First-principles data

Q: What does r2SCAN+rVV10 give for monoclinic PtSSe [C2/m, #12] (-2.4% biaxial strain in the (001) plane)?
A: The calculated band gap is 0.00 eV.

Q: What does PBE+U give for trigonal Sr$_3$ZnV$_2$O$_9$ [P-3m1, #164]?
A: The net moment is 0.00 μB per atom.

Q: What does PBE give for rutile-type SiO$_2$ (at 3 GPa)?
A: The lowest optical phonon at the zone centre (negative if imaginary) is 219.4 cm⁻¹ and the mean electronic relative permittivity is 3.453.
Experiment gives SiO2 (phase not stated) at ambient pressure an electronic permittivity of 2.3 (from n squared).

Task: estimate the PBEsol result for rhombohedral ordered Cd$_{0.25}$Zn$_{0.75}$O [R3m, #160].
Answer: energy of formation -1.40 eV per atom

Q: What does revTPSS give for Li2CrO2 [P-3m1] (remark: doubtful: it includes the strain energy of another functional's geometry)?
A: The energy of formation is -1.48 eV per atom.

Q: What does r2SCAN give for lanarkite (Pb$_2$SO$_5$)?
A: The mean electron mass is 0.59 electron masses.

Q: What does WC give for tetragonal ordered Cd$_{0.5}$Hg$_{0.5}$Se [P-4m2, #115] (+1% biaxial strain in the (001) plane)?
A: The lowest optical phonon at the zone centre (negative if imaginary) is 25.89 cm⁻¹.

Task: estimate the LDA result for wurtzite AlP (at 8 GPa) (remark: without LO-TO splitting).
Answer: top optical phonon 481 cm⁻¹

Task: estimate the r2SCAN+rVV10 result for hexagonal NbReS$_2$Se$_2$ [P-6m2, #187].
Answer: density of states within about 0.2 eV of the Fermi level 0.693 states/eV per atom

Q: What does SevenNet-0 (machine-learned potential) give for B2 AgCd?
A: The elastic constant C11 is 58.98 GPa, the elastic constant C12 is 73.65 GPa and the elastic constant C44 is 20.12 GPa.

Task: estimate the PET-MAD-S 1.6 (machine-learned potential) result for AgCd2AlS4 [Pmn21] (remark: without LO-TO splitting).
Answer: top optical phonon 439 cm⁻¹

Q: What does PBEsol give for matlockite-type BaFBr (+1.2% uniaxial strain along [110]) (remark: without LO-TO splitting)?
A: The top optical phonon is 261 cm⁻¹.

Q: What does PBEsol give for rutile IrO$_2$?
A: The volume is 10.5 Å³ per atom.
As measured, it has a volume of 10.68 Å³/atom (diffraction).

Task: estimate the PET-OMAD-S (machine-learned potential) result for tetragonal ScInAl$_2$As$_4$ [P4/mmm, #123].
Answer: energy of formation -0.40 eV per atom

Q: What does PBE give for orthorhombic RuMnPtNi [Pmmm, #47]?
A: The energy of formation is -0.10 eV per atom.

Task: estimate the PET-OMAD-S (machine-learned potential) result for Pt2NiGe2 [Amm2] (at 7.5 GPa).
Answer: volume 14.3 Å³ per atom

Task: estimate the PET-OMAD-S+D3(BJ) (machine-learned potential) result for 4H-SnS2 [P63mc].
Answer: bulk modulus 44 GPa
When SnS2 (berndtite, P-3m1) is measured, the bulk modulus is 29 GPa (single crystal, linear P-V fit to 5 GPa, static compression).

Q: What does HSE06@PBE give for orthorhombic Mg$_3$PAs [Pmm2, #25] (+2% biaxial strain in the (001) plane)?
A: The calculated smallest direct gap is 1.846 eV.

Task: estimate the PBEsol result for EuGe2-type CaSi$_2$ (-2.25% biaxial strain in the (11-20) plane, other dimensions held) (remark: without LO-TO splitting).
Answer: top optical phonon 464 cm⁻¹
When unstrained CaSi2 (layered Zintl phase, R-3m) is measured, the highest zone-centre phonon is 415 cm⁻¹ (powder, Raman spectroscopy).

Q: What does PBEsol give for orthorhombic NbAg [Cmmm, #65] (on the lattice of MoAg)?
A: The mean distance to the nearest neighbour is 2.631 Å and the mean distance from the Nb site to its 14 nearest neighbours is 2.928 Å.

Q: What does PET-MAD-S 1.6 (machine-learned potential) give for monoclinic PtPdSe$_2$S$_2$ [P2$_1$/c, #14]?
A: The volume is 22.5 Å³ per atom.

Q: What does MACE-MPA-0 (machine-learned potential) give for tetragonal HfZr$_2$NbO$_8$ [I-4, #82] (-2% uniaxial strain along [001])?
A: The volume is 11.4 Å³ per atom.

Q: What does r2SCAN give for AuAlTe2 [R-3m]?
A: The density of states within about 0.2 eV of the Fermi level is 0.399 states/eV per atom and the mean Fermi velocity is 7.006 10⁵ m/s.

Task: estimate the GLLB-SC result for Cs2LiGaH4F2 [C2/m] (-2% uniaxial strain along [001]).
Answer: calculated band gap 5.21 eV